crystal; symmetry; case; functional; remark; result; experimental value
Hf6Sb2As; -; (10-10) film, about 13 Å thick (on the ordered crystal's own axes), with Ti for the outermost Hf; PBEsol; -; E_vac − EF 4.03 eV; -
GeAs2Te4; R-3m; Re substituting for Te (3-fold site), 1 in 16; HSE06; -; "computed largest gap near EF 0.452 eV; computed electronic gap between occupied and empty levels 0.000 eV"; -
A15 V3Pd; Pm-3n; In substituting for V, 1 in 24; MACE-MPA-0 (machine-learned potential); -; energy of substitution 0.55 eV; -
lanthanum yttrium bismuth telluride (LaYBiTe); R3m, no. 160; (112̄0) surface, 9.0 Å film; r2SCAN+SOC; -; E_vac − EF 3.20 eV; -
BaRhIrSn₂ intermetallic; I4̄m2, no. 119; (100) surface, 8.9 Å film; HSE06; -; computed Eg 0.00 eV; -
uranium cobalt arsenide (UCoAs₂); P4/nmm, no. 129; neutral N interstitial (Nᵢ), 32-atom cell; LDA; -; "D(E) averaged from about 0.4 eV below to about 0.4 eV above EF 1.745 states/eV per atom; degree of spin polarisation around EF 30.63 %; net μ_spin per cell 12.53 μB; largest on-site spin moment 1.198 μB"; -
SrCaPtCuAl4; Pm; -; PET-OMat-S (machine-learned potential); -; alloy formation enthalpy from the Amm2 parent compounds Sr₂PtCuAl₄ and Ca₂PtCuAl₄ 6.001 meV per atom; -
AuInSn intermetallic; F4̄3m, no. 216; (110) surface, 4.7 Å film; r2SCAN; doubtful; D(E) averaged from about 0.2 eV below to about 0.2 eV above EF 0.556 states/eV per atom; -
silver copper tin selenide (Ag₂CuSnSe₄); I4̄, no. 82; -; MACE-MPA-0 (machine-learned potential); -; minimum optical phonon frequency ω_min at the Γ point (imaginary modes negative) 34.61 cm⁻¹; -
Pt11Al5; P2/m; neutral Pt vacancy (site 1 of 7), 32-atom cell; mBEEF; -; D(E) averaged from about 0.4 eV below to about 0.4 eV above EF 0.349 states/eV per atom; -
rutile-type iridium oxide; -; Zr on the Ir site (Zr_Ir), 1 in 8; rSCAN; -; D(E) averaged from about 0.4 eV below to about 0.4 eV above EF 0.447 states/eV per atom; -
AsSb₂P₃; Cm, no. 8; -; LDA; doubtful: it includes the strain energy of another functional's geometry; alloy formation enthalpy from the Cm parent compounds AsP₅ and AsSb₅ 52.46 meV per atom; -
SrMgPd2; R-3m; (11-20) surface, 9.0 Å film; BLYP; doubtful; D(E) averaged from about 0.2 eV below to about 0.2 eV above EF 0.402 states/eV per atom; -
baddeleyite-type hafnia; -; -; HSE12; -; computed Eg 6.13 eV; band gap = 5.9 eV
Zr₂HfCN₂; I4/mmm, no. 139; (110) surface, 6.9 Å film; MS-B86bl; doubtful: it includes the strain energy of another functional's geometry; specific surface energy 1.44 J/m²; -
Fe₇Co₅Ni₂ intermetallic; P4/mmm, no. 123; Pt on the Fe site (Pt_Fe) (site 4 of 4), 7.14% Pt; PBEsol; -; "D(E) averaged from about 0.4 eV below to about 0.4 eV above EF 0.955 states/eV per atom; degree of spin polarisation around EF -66.30 %; net μ_spin per cell 56.25 μB; largest on-site spin moment 3.042 μB"; -
V₅Si₃ (pentavanadium trisilicide); P6₃/mcm, no. 193; Sb on the Si site (Sb_Si), 1 in 12; MACE-MPA-0 (machine-learned potential); -; energy of substitution 1.66 eV; -
VRb₂Cl₃F; Immm, no. 71; (100) surface, 6.3 Å film; AM05; not the ground state; E_vac − EF 2.01 eV; -
lanthanum rhodium phosphide (LaRh₂P₂); P3₂21, no. 154; neutral antisite La on the Rh sublattice (La_Rh) (site 2 of 2), 30-atom cell; HSE06; -; D(E) averaged from about 0.4 eV below to about 0.4 eV above EF 0.375 states/eV per atom; -
SnSi₇C₂Ge₆; Imm2, no. 44; neutral O interstitial (Oᵢ), 32-atom cell, from the pure elements; SevenNet-0 (machine-learned potential); doubtful: it relaxed to a cell whose proportions differ from the given one's by over 8%; E_f -2.20 eV; -
epsilon-indium monoselenide; -; Ru on the Se site (Ru_Se) (site 1 of 2), 1 in 16; rVV10; doubtful: the moment doesn't fit the electron count, so bands are partly filled on this k-mesh; "net μ_spin per cell 0.671 μB; largest on-site spin moment 0.940 μB"; -
yttrium scandium aluminum nitride (YSc₄AlN₆); C2/m, no. 12; (100) surface, 14.2 Å film; r2SCAN; doubtful: the cell's symmetry or starting geometry may have kept it from a lower structure; specific surface energy 2.88 J/m²; -
MgY2F8; C2/m; (010) surface, 10.5 Å film; r2SCAN+D3(BJ)+SOC; -; computed Eg 7.11 eV; -
Y3PdAg2; P-3m1; (11-20) surface, 10.0 Å film; HSE06; -; D(E) averaged from about 0.2 eV below to about 0.2 eV above EF 0.673 states/eV per atom; -